Computed values

We ran revPBE+D3 on C15 HfMo2 and found that its length of lattice vector a is 7.475 Å. Measurements on HfMo2 (Fd-3m) find a = 7.555 Å (diffraction).
When AlAs is calculated with HSE06, the bulk modulus B is 76 GPa. Measurements on it find a bulk modulus of 77 GPa (zincblende).
When body-centered cubic Ag3PO4 is calculated with optB88-vdW, the atomic volume is 13.9 Å³ per atom. When it is measured, the volume is 13.68 Å³/atom (diffraction).
We ran r²SCAN+D3 on LiAlSi2O6 (space group C2/c, #15) and found that its G_iso is 87.4 GPa, its polycrystalline elastic modulus E is 220 GPa, its Poisson's ratio (polycrystalline average) is 0.257, its C11 is 235 GPa, its C12 is 100 GPa and its C13 is 109 GPa. Measurements on it find a shear modulus of 72 GPa (spodumene, single crystal, 298 K, isotropic aggregate value) and a Poisson's ratio of 0.26 (spodumene, isotropic Voigt-Reuss-Hill average from single-crystal elastic constants). Measurements on LiAlSi2O6 (keatite type, P41212) find a Young's modulus of 118 GPa (ceramic).
We ran G0W0 from r²SCAN, plus r²SCAN's shift by spin-orbit coupling on wolframite InTaO4 (on the r2SCAN structure) and found that its computed direct band gap is 5.90 eV.
We ran vdW-DF-cx on CsSmGeSe4 (space group P2_12_12_1, #19) and found that its length of lattice vector a is 6.666 Å, its b-axis length is 7.048 Å and its length of lattice vector c is 18.238 Å. As measured, it has a = 6.707, b = 7.067, c = 18.334 Å (298 K, diffraction, on the paper's own axes).
We ran LDA on Magnéli phase Ti4O7 and found that its magnetization M is 0.00 μ_B/atom.
When tetragonal zircon BiVO4 (space group I4_1/amd, #141) is calculated with PBE, the length of lattice vector a is 7.400 Å and the length of lattice vector c is 6.472 Å. As measured, it has a = 7.305, c = 6.463 Å (300 K, synchrotron powder XRD).
We ran PET-OMATPES (a learned potential that was trained on r²SCAN), at its own relaxed structure and not DFT's on C15 HfV2 (space group Fd-3m) (remark: in space group I4_1/amd) and found that its atomic volume is 16.6 Å³ per atom. Experiment gives it a volume of 16.87 Å³/atom (diffraction).
We ran vdW-DF3-opt2 on B33 ZrNi (space group Cmcm) and found that its formation energy is -0.51 eV per atom. In the lab, it shows a formation enthalpy of -101 kJ/mol (give or take 0.016, by direct synthesis calorimetry).
When AlTi4N3 (space group P63/mmc) is calculated with LAK, the G_iso is 163 GPa, the polycrystalline elastic modulus E is 388 GPa, the Poisson's ratio (polycrystalline average) is 0.192, the C11 is 429 GPa, the C12 is 106 GPa and the C13 is 107 GPa. In experiments on AlTi4N3 (P63/mmc), the shear modulus is 127 GPa, the Young's modulus is 310 GPa (polycrystal, less than 1 vol% TiN) and the Poisson's ratio is 0.22 (polycrystal, 295 K, ultrasonic pulse-echo).
When orthorhombic perovskite NaMnF3 is calculated with optB88-vdW, the length of lattice vector a is 5.769 Å, the b-axis length is 7.992 Å and the length of lattice vector c is 5.514 Å. Experiment gives it a = 5.747, b = 8.004, c = 5.548 Å (diffraction, on the paper's own axes).
We ran BLYP on Nb3Br8 (space group R-3m, #166) (remark: it relaxed far from the starting structure) and found that its length of lattice vector a is 7.323 Å and its length of lattice vector c is 72.672 Å. As measured, it has a = 7.08, c = 38.975 Å (β).
We ran PBE0 on CsAg5Te3 (space group P4_2/mnm, #136) and found that its formation energy is -0.43 eV per atom.
When Cs2AgBiBr6 (space group Fm-3m, #225) is calculated with PBE, the formation energy is -1.15 eV per atom.
We ran BLYP on 1T-ZrS2 (remark: it relaxed far from the starting structure) and found that its length of lattice vector a is 3.763 Å and its length of lattice vector c is 10.908 Å. Experiment gives it a = 3.68, c = 5.85 Å (CdI2 type).
When NiTa2O6 (space group P42/mnm) (on the r2SCAN+U structure) is calculated with G0W0 from r²SCAN, the computed direct band gap is 3.97 eV.
When 1T-TiS2 is calculated with PBEsol, the length of lattice vector a is 3.353 Å and the length of lattice vector c is 5.652 Å. When it is measured, a = 3.408, c = 5.701 Å (CdI2 type).
We ran revPBE+D3 on Tl4PbTe3 (space group I4/mcm, #140) and found that its computed VBM–CBM gap is 0.00 eV. As measured, it has a band gap of 0.19 eV (tetragonal, single crystal, ellipsometry / UV-vis diffuse reflectance).
We ran vdW-DF3-opt2 on orthorhombic KCN (space group Pmmn, #59) and found that its formation energy is -0.34 eV per atom. When KCN (Fm-3m) is measured, the formation enthalpy is -113 kJ/mol (298 K).
We ran r²SCAN on Zn2In2S5 (space group R3m, #160) and found that its length of lattice vector a is 3.882 Å and its length of lattice vector c is 45.786 Å. Experiment gives it a = 3.85, c = 46.27 Å (IIIa, 300 K).
We ran optB86b-vdW on Cs2HgSe2 (space group Pbam, #55) and found that its length of lattice vector a is 8.237 Å, its b-axis length is 10.261 Å and its length of lattice vector c is 4.739 Å. Experimentally, it has a = 8.185, b = 10.33, c = 4.711 Å (single crystal, 100 K, single-crystal X-ray diffraction, on the paper's own axes).
When AlB2-type TbB2 is calculated with MACE-MPA-0 (a learned potential that was trained on PBE), at its own relaxed structure and not DFT's, the atomic volume is 12.1 Å³ per atom. In experiments on TbB2 (P6/mmm), the volume is 12.20 Å³/atom (diffraction).
When CsDyZnTe3 (space group Cmcm) is calculated with optB88-vdW, the atomic volume is 35.9 Å³ per atom. In the lab, it shows a volume of 35.46 Å³/atom (153 K, diffraction).
When B2 TiRu is calculated with optB86b-vdW, the formation energy is -0.76 eV per atom. When TiRu (Pm-3m) is measured, the formation enthalpy is -154 kJ/mol (calorimetry).
When rock-salt ZrN is calculated with BEEF-vdW, the atomic volume is 12.2 Å³ per atom. Experiment gives it a volume of 11.99 Å³/atom (diffraction).
We ran PBEsol on willemite-type Zn2GeO4 and found that its computed VBM–CBM gap is 2.06 eV. In experiments on it, the band gap is 4.68 eV.
We ran BLYP on ferroelectric LiNbO3 and found that its length of lattice vector a is 5.234 Å and its length of lattice vector c is 14.166 Å. Experimentally, LiNbO3 (R3c) has a = 5.15, c = 13.863 Å (ferroelectric, single crystal, hexagonal axes).
When alpha-LiZnPO4 is calculated with r²SCAN, the static ε_r is 5.6.
We ran MS2 on CuH (space group P63mc) and found that its C33 is 169 GPa, its C44 is 34.2 GPa and its C66 is 33.2 GPa.
We ran HSEsol on NiSO4 (space group Cmcm) and found that its length of lattice vector a is 5.113 Å, its b-axis length is 7.806 Å and its length of lattice vector c is 6.265 Å. Experiment gives it a = 5.155, b = 7.842, c = 6.338 Å (diffraction, on the paper's own axes).
We ran HSE06 on columbite CaNb2O6 and found that its atomic volume is 12.6 Å³ per atom. Experimentally, it has a volume of 12.41 Å³/atom (diffraction).